First-principles data

At the MACE-MPA-0+D3(BJ) (machine-learned potential) level, C16H4F10N4 [P-1] (at 2 gigapascals) shows an average volume per atom of 9.8 Å³ per atom. Measurements on C16H4F10N4 (P-1) at ambient pressure find a volume of 10.82 Å³/atom (100 K, diffraction).
According to DFT-r2SCAN, Ga4CdSb4Se [R3m] (biaxial ε∥ = -0.8%, (0001) plane) has an average volume per atom of 28.5 Å³ per atom.
At the DFT-PBEsol level, Ga2Co5Fe [I4/mmm] shows an average volume per atom of 11.1 Å³ per atom.
At the DFT-r2SCAN level, Cd2Zn3Se3Te2 [R3m] (at 2 GPa) shows an average volume per atom of 26.5 Å³ per atom.
At the DFT-PBEsol level, Sn2InZn2 [I4/mmm] shows an average volume per atom of 22.7 Å³ per atom.
At the rSCAN level, InTe (indium monotelluride) [Fm-3m] (+2.4% uniaxial strain parallel to [111]) shows an average volume per atom of 30.4 Å³ per atom. Measurements on unstrained InTe (Fm-3m) find a volume of 29.22 Å³/atom (diffraction).
According to DFT-PBEsol, ZnHg2Cd3Te6 [Cm] (biaxial ε∥ = -1.5%, (001) plane) has an average volume per atom of 32.7 Å³ per atom.
At the r2SCAN+rVV10 level, RhCrV2Ta2 [Pm] shows an average volume per atom of 14.5 Å³ per atom.
According to PET-MAD-S 1.6 (machine-learned potential), TiZrHf2N4 [C2/m] has an average volume per atom of 11.3 Å³ per atom.
According to HSE06+D3, C14H12O8S4 [P-1] (biaxial ε∥ = -1%, (001) plane) has an average volume per atom of 11.3 Å³ per atom. Experimentally, unstrained C14H12O8S4 (P-1) has a volume of 11.43 Å³/atom (100 K, diffraction).
At the PET-OMat-S (machine-learned potential) level, GaAlZnPtSc4 [R3m] shows an average volume per atom of 18.9 Å³ per atom.
According to DFT-PBEsol, CoRu3WSi5 [P4mm] has an average volume per atom of 12.3 Å³ per atom.
According to MACE-MPA-0 (machine-learned potential), AuNiZr2 [Pmc21] has an average volume per atom of 18.8 Å³ per atom.
At the DFT-PBEsol level, CeNiPb [P63/mmc] shows an average volume per atom of 21.8 Å³ per atom.
According to MACE-MPA-0 (machine-learned potential), ZrHfB [P2/m] (biaxial ε∥ = +1.6%, (001) plane) has an average volume per atom of 16.9 Å³ per atom.
At the DFT-r2SCAN level, K3AlF6 (potassium hexafluoroaluminate) [I4/mmm] shows an average volume per atom of 16.6 Å³ per atom.
According to DFT-r2SCAN, MoPt [Pmma] (-1.5% biaxial strain in the (001) plane) has an average volume per atom of 14.8 Å³ per atom.
At the DFT-PBEsol level, SnPb5Se4Te2 [Pm] shows an average volume per atom of 29.8 Å³ per atom.
According to MACE-MPA-0 (machine-learned potential), PtCo3 [I4/mmm] (-4.5% uniaxial strain parallel to [001]) has an average volume per atom of 12.2 Å³ per atom.
According to DFT-r2SCAN, Na3SiH7 [P4/mbm] has an average volume per atom of 10.2 Å³ per atom.
According to DFT-PBEsol, A15 PtCr3 (biaxial ε∥ = +0.75%, (111) plane) has an average volume per atom of 12.3 Å³ per atom. As measured, unstrained PtCr3 (Pm-3n) has a volume of 13.03 Å³/atom (diffraction).
At the DFT-PBEsol level, Na2SO3 (sodium sulfite) [P21/c] shows an average volume per atom of 13.2 Å³ per atom. Experiment gives Na2SO3 (P-3) a volume of 13.10 Å³/atom (diffraction).
At the PET-OMat-S (machine-learned potential) level, Zr2PtNiSi4 [Pm] (+3% biaxial strain in the (100) plane) shows an average volume per atom of 16.5 Å³ per atom.
At the DFT-PBEsol level, Pb2Zn2Se3Te [C2] shows an average volume per atom of 30.4 Å³ per atom.